First-principles data

The (10-10) surface of CoCu (space group P-3m1) (4.3 Å film) was studied in DFT-PBE, where its vacuum work function equals 3.86 eV. A 2D form of cadmium dichloride (space group R-3m) (2 ML) was studied in r2SCAN+D4, where its cleaving energy equals 0.16 J/m2. Within PBE+D3(BJ), the (11-20) surface of NaLaO2 (space group R-3m) (7.2 Å film) is found to have an electron affinity (EA) of 1.23 eV. Within DFT-PBE, a (11-20)-oriented ordered Ta0.25Nb0.75N surface (space group P-6m2) (film thickness 5.9 Å) is found to have a near-Fermi-level density of states (DOS, window half-width ≈ 0.2 eV) of 0.670 states/eV per atom. Within SevenNet-l3i5+D3(BJ) (machine-learned potential), a neutral In vacancy in AlCu2InO4 (space group P-3m1) (32-atom cell, from the pure elements) is found to have a ΔEf of 5.26 eV. Within PBE+D3(BJ), a 2D form of VSnSe4 (space group P2/m) (2 ML) (remark: doubtful) is found to have a maximum site-projected spin moment of 1.012 μB. Within HSE06@PBE, a sheet of 2H-WS2 (space group P63/mmc) (3 layers) is found to have an electron affinity (EA) of 3.67 eV. Experimentally, WS2 (R3m) has an electron affinity of 3.62 eV (film, 1 layer, inverse photoemission with UPS). Within r2SCAN+D3(BJ), Ga12SbTe8Se3 (space group Cm) (dopants close together) is found to have a d_min(Sb–Sb) of 3.167 Å. Within SevenNet-l3i5 (machine-learned potential), neutral rhodium on the platinum site in RhPt (space group R-3m) (Rh-rich limit, 32-atom supercell) is found to have a ΔEf of -0.08 eV. Bismuth substituting for germanium in YAl2Ge2 (space group P-3m1) (substitution level 1/12) was studied in revTPSS, where its near-Fermi-level density of states (DOS, window half-width ≈ 0.4 eV) equals 0.322 states/eV per atom. a (100)-oriented AgSi4 surface (space group Fmmm) (film thickness 9.8 Å) was studied in SCC-DFTB (tight binding), where its theoretical bandgap equals 0.00 eV. a (110)-oriented LaAu surface (space group Pm-3m) (film thickness 21.0 Å) was studied in DFT-PBE, where its theoretical bandgap equals 0.00 eV.